Computed values

Calculations on C2H18HgN2O12S2 in P-1, no. 2 (pressure: 1 GPa) with DFT (LDA) yield a calculated smallest valence-to-conduction band gap at the same k-point of 3.596 eV.
As measured, unstrained SrTiO3 (Pm-3m) has a smallest direct gap of 3.74 eV (photoelectrolysis quantum efficiency). With PBEsol+U, we obtain for cubic strontium titanate in Pm-3m, no. 221 ((111) biaxial strain, ε∥ = +2.4%, ε⊥ = 0) a calculated smallest valence-to-conduction band gap at the same k-point of 2.391 eV.
Calculations on Rb2PbSb2 in Ibam with DD-RSH-CAM yield a calculated smallest valence-to-conduction band gap at the same k-point of 1.026 eV.
Calculations on C4H6I2N2Zn in Cmcm, no. 63 (pressure: 2 GPa) with sX-LDA yield a calculated smallest valence-to-conduction band gap at the same k-point of 4.522 eV.
Calculations on K2Li4SbAs in Pmm2, no. 25 ((001) biaxial strain, ε∥ = +2.25%, ε⊥ = 0) with PBEsol+D3(BJ) yield a calculated smallest valence-to-conduction band gap at the same k-point of 0.934 eV.
In the lab, CdZn3O4 (alloy, P63mc) shows a band gap of 2.46 eV (film, near-band-edge luminescence). Calculations on CdZn3O4 in P-4m2, no. 115 with HSE12 yield a calculated smallest valence-to-conduction band gap at the same k-point of 2.301 eV.
With hybrid DFT (HSE06), we obtain for Ba6SSe3Te2 in C2/m, no. 12 ((100) biaxial strain, ε∥ = -2.4%, ε⊥ = 0) a calculated smallest valence-to-conduction band gap at the same k-point of 2.435 eV, a strain energy per atom of 13.92 meV per atom and an average in-plane stress (tensile positive) of -2.685 GPa.
As measured, TiS3 (P21/m) has a band gap of 0.9 eV (77 K, photocurrent spectroscopy). With HSE06+D3, we obtain for titanium trisulfide (TiS3) in P2_1/m, no. 11 a calculated smallest valence-to-conduction band gap at the same k-point of 1.078 eV.
Calculations on C23H12F3NO6S4 in P-1 with HSE06+D3(BJ) yield a calculated smallest valence-to-conduction band gap at the same k-point of 1.775 eV.
With hybrid DFT (HSE06), we obtain for TiWO5 in C2/c, no. 15 a calculated smallest valence-to-conduction band gap at the same k-point of 3.575 eV and a hole effective mass (harmonic mean over directions) of 2.397 mₑ.
With r2SCAN0, we obtain for Cd3BeSeTe3 in P3m1, no. 156 a calculated smallest valence-to-conduction band gap at the same k-point of 2.365 eV.
With mBJ, we obtain for Bi2Si2O7 in C2/m, no. 12 a calculated smallest valence-to-conduction band gap at the same k-point of 3.572 eV.
With GW (G0W0 from PBE), we obtain for carbon diselenide (CSe2) in Pa-3, no. 205 (pressure: 1.5 GPa) a calculated smallest valence-to-conduction band gap at the same k-point of 3.799 eV.
Calculations on bismuth oxytelluride (Bi2O2Te) in I4/mmm, no. 139 (strained +3% in shear between [100] and [001]) with HSE12s yield a calculated smallest valence-to-conduction band gap at the same k-point of 1.687 eV.
With hybrid DFT (HSE06), we obtain for BeCu2GeTe4 in I-4, no. 82 a calculated smallest valence-to-conduction band gap at the same k-point of 1.133 eV.
Calculations on ruthenium tetroxide (RuO4) in C2/c, no. 15 ((001) in-plane biaxial strain of +1%) with HSE06+D3 yield a calculated smallest valence-to-conduction band gap at the same k-point of 3.937 eV, a strain energy per atom of -0.086 meV per atom and an average in-plane stress (tensile positive) of 0.204 GPa.
With M11, we obtain for Rb2ZnSnTe4 in I-42m a calculated smallest valence-to-conduction band gap at the same k-point of 5.967 eV.
Experimentally, BaSi2 (Pnma) has a smallest direct gap of 1.39 eV (film, 500 nm, 295 K, direct absorption edge from photocurrent spectrum). With HSE03, we obtain for barium disilicide (BaSi2) in P4_332, no. 212 (pressure: 4.5 GPa) a calculated smallest valence-to-conduction band gap at the same k-point of 0.212 eV.
With HSE06+D3(BJ), we obtain for C16H6N4O4 in P2_1, no. 4 (pressure: 6 GPa) (remark: doubtful: the cell isn't fully relaxed) a calculated smallest valence-to-conduction band gap at the same k-point of 2.043 eV.
Calculations on β-lead dioxide in P4_2/mnm, no. 136 ((110) in-plane biaxial strain of -0.5%) with HSE12s yield a calculated smallest valence-to-conduction band gap at the same k-point of 0.528 eV.
Calculations on CuYS2 in P-4m2 with LAK yield a calculated smallest valence-to-conduction band gap at the same k-point of 2.019 eV.
Calculations on SrMgYTaO6 in F-43m with hybrid DFT (HSE06) yield a calculated smallest valence-to-conduction band gap at the same k-point of 4.695 eV and a hole effective mass (harmonic mean over directions) of 1.066 mₑ.
As measured, unstrained Ga0.5In0.5P (alloy, F-43m) has a band gap of 1.98 eV. Calculations on CuAu-ordered InGaP2 ((001) biaxial strain, ε∥ = +2.4%, ε⊥ = 0) with GW (G0W0 from PBEsol) yield a calculated smallest valence-to-conduction band gap at the same k-point of 1.274 eV.
Calculations on Pb5S2SeTe2 in I4mm, no. 107 with hybrid DFT (HSE06) (remark: doubtful: the cells may differ in a second way, such as a distortion that only some of them made, so their differences needn't come from the stated change) yield a calculated smallest valence-to-conduction band gap at the same k-point of 1.001 eV.
With HSE06+D3(BJ), we obtain for C6H11F6N2P in P21/c (at 2 GPa) a calculated smallest valence-to-conduction band gap at the same k-point of 6.131 eV.
With hybrid DFT (HSE06), we obtain for AgC2N3 in Cmcm (+2% uniaxial strain along [001], other dimensions held) a calculated smallest valence-to-conduction band gap at the same k-point of 4.434 eV.
Calculations on LiLa2AuO2Te2 in P-4m2, no. 115 with TM yield a calculated smallest valence-to-conduction band gap at the same k-point of 1.496 eV.
Calculations on carbon dioxide (CO2) in Pbcn, no. 60 (pressure: 4.5 GPa) with HSE06+D3 yield a calculated smallest valence-to-conduction band gap at the same k-point of 8.611 eV.
With EV93, we obtain for Cd2HgZnS4 in R3m, no. 160 a calculated smallest valence-to-conduction band gap at the same k-point of 1.202 eV.
With evGW0@PBEsol, we obtain for CsGeSbCl6 in P312, no. 149 (in the CsGeSbBr6 lattice) a calculated smallest valence-to-conduction band gap at the same k-point of 4.771 eV.
Experimentally, unstrained Nb2O5 (orthorhombic, Pbam) has a band gap of 3.5 eV. With MGGAC, we obtain for R-niobium pentoxide in C2/m, no. 12 ((100) in-plane biaxial strain of -1.5%) a calculated smallest valence-to-conduction band gap at the same k-point of 3.497 eV.
With hybrid DFT (HSE06), we obtain for SrZrSbPO8 in Cm a calculated smallest valence-to-conduction band gap at the same k-point of 4.888 eV.